DFT results

With PBEsol, we obtain for AlBiO<sub>3</sub> (C2/m, No. 12) a cell volume per atom of 12.1 A^3/atom.
Calculations on skippenite (Bi2Se2Te) (R-3m) (+1.2% uniaxial strain along [0001]) with r²SCAN+D3(BJ) yield a cell volume per atom of 31.1 A^3/atom. When unstrained Bi2Se2Te (R-3m) is measured, the volume is 29.43 Å³/atom (diffraction).